According to r2SCAN, Cl3PbRb (R-3, #148) has a calculated smallest direct gap of 4.220 eV.
At the HSE06 level, ordered Sn0.5Ge0.5Sc2Se4 (R3m, #160) shows a calculated smallest direct gap of 1.599 eV and a hole mass (harmonic mean over directions) of 0.722 m_e.
At the r2SCAN level, Al6Si5 (R-3c, #167) (pressurized to 15 GPa) shows a calculated smallest direct gap of 1.120 eV.
At the HSE06 level, BrIRb (Cm, #8) (same cell size and shape as CsIBr) shows a calculated smallest direct gap of 2.134 eV.
According to HISS, ordered Ba0.5Sr0.5ZrO3 (R3m, #160) has a calculated smallest direct gap of 5.698 eV and a hole mass (harmonic mean over directions) of 1.227 m_e.
At the PBEsol level, ordered Mg0.5Cd0.5S (P-4m2, #115) (same cell size and shape as MgCdSe2) shows a calculated smallest direct gap of 1.605 eV.
At the HSE06+D3(BJ) level, S4Se6Sn3Ti2 (P3m1, #156) shows a calculated smallest direct gap of 0.502 eV.
According to rVV10, C6H14N2O10 (P-1, #2) has a calculated smallest direct gap of 2.392 eV.
At the HSE06 level, MgSiO3 post-perovskite (Cmcm) shows a calculated smallest direct gap of 7.038 eV. Measurements on MgSiO3 (enstatite, Pbca) find a band gap of 8.8 eV (300 K, normal-incidence specular reflectance).
According to HSE06, wurtzite-stannite Cu2HgGeS4 (Pmn21) has a calculated smallest direct gap of 1.297 eV. As measured, it has a band gap of 1.6 eV (high-temperature orthorhombic).
At the HSE06 level, Mg2Pb3Se2Te3 (R3m, #160) shows a calculated smallest direct gap of 1.304 eV.
According to r2SCAN, O2Si (P2_12_12_1, #19) has a calculated smallest direct gap of 6.335 eV. Experiment gives O2Si (P42/mnm) an optical gap of 8.75 eV (single crystal, 290 K, optical absorption threshold).
According to PBEsol, Hf2PtNiGe2 (R3m) (on the lattice of Ti2PtNiGe2) has a calculated smallest direct gap of 1.308 eV.
According to PBEsol, La3CuPbSe7 (P63) has a calculated smallest direct gap of 0.364 eV.
At the GW (G0W0@PBE) level, F8Na3Ta (C2/c, #15) (pressurized to 2 GPa) shows a calculated smallest direct gap of 9.283 eV.
According to LC-ωPBE, BeCd3S2Te2 (Pm, #6) (ε_biax = +0.75% in the (001) plane) has a calculated smallest direct gap of 6.107 eV.
According to HSE06, geikielite (MgTiO3) (R-3) (-1.5% uniaxial strain along [0001]) has a calculated smallest direct gap of 5.380 eV, an energy relative to the unstrained cell of 1.994 meV/atom and a uniaxial stress, positive in tension of -3.861 GPa. Experiment gives unstrained MgTiO3 (R-3) a band gap of 3.7 eV (298 K).
At the PBE0 level, BiLiS (P2_1/m, #11) shows a calculated smallest direct gap of 0.570 eV.
According to HSE06, MgLaAlO4 (Aem2) has a calculated smallest direct gap of 4.208 eV.
At the LAK level, chalcopyrite MgP2Si (-1.5% uniaxial deformation along [110]) shows a calculated smallest direct gap of 2.063 eV. Experiment gives unstrained MgP2Si (chalcopyrite, I-42d) a band gap of 2.34 eV (UV-vis-NIR transmittance).
At the HSE06 level, FGeO3PbTl (P-6m2, #187) (pressurized to 15 GPa) shows a calculated smallest direct gap of 3.443 eV.
According to PBEsol, ordered Mg0.5Cd0.5Se (I-42d, #122) has a calculated smallest direct gap of 1.468 eV.
According to HSE06, CdZn6Se7 (R3m) has a calculated smallest direct gap of 1.922 eV, a hole mass (harmonic mean over directions) of 0.455 m_e, a shear modulus (Hill average) of 26.49 GPa, a Young's modulus (Hill average) of 69.25 GPa, an elastic constant C11 of 100.5 GPa and an elastic constant C12 of 41.17 GPa.
According to DD-PBE0, CaGeSe2 (Fd-3m, #227) has a calculated smallest direct gap of 2.273 eV and a median energy of the optical transitions of 4.387 eV.
According to r2SCAN, zinc blende CdS has a calculated smallest direct gap of 1.531 eV. Measurements on CdS (F-43m) find a band gap of 2.42 eV (sphalerite, 298 K).
According to DD-RSH-CAM, BaBi2HfO6 (R3, #146) (same cell size and shape as SrBi2HfO6) has a calculated smallest direct gap of 4.670 eV and a median energy of the optical transitions of 8.263 eV.
At the HSE06 level, AgLi5O4 (C2/m, #12) shows a calculated smallest direct gap of 3.013 eV and a median energy of the optical transitions of 6.174 eV.
At the HSE06@PBE level, CaZn2O3 (P3m1) (at 3 GPa) shows a calculated smallest direct gap of 3.039 eV.
According to TASK, CdMg2O4Pb (Pmm2, #25) has a calculated smallest direct gap of 2.806 eV.
According to rSCAN, C2H4FNS (P-1, #2) has a calculated smallest direct gap of 3.305 eV.
At the HSE06 level, NaSrHgBi (F-43m) (-4.5% biaxial strain in the (001) plane, other dimensions held) shows a calculated smallest direct gap of 0.550 eV, an energy relative to the unstrained cell of 30.82 meV/atom and a mean in-plane stress, positive in tension of -3.756 GPa.
According to HSE06, Ag2GeS3 (Cmc2_1, #36) (-1.2% uniaxial deformation along [010]) has a calculated smallest direct gap of 1.914 eV, an energy relative to the unstrained cell of 0.528 meV/atom and a uniaxial stress, positive in tension of -0.573 GPa. Experiment gives unstrained Ag2GeS3 (Cmc21) a smallest direct gap of 2.13 eV (powder, UV-vis diffuse reflectance).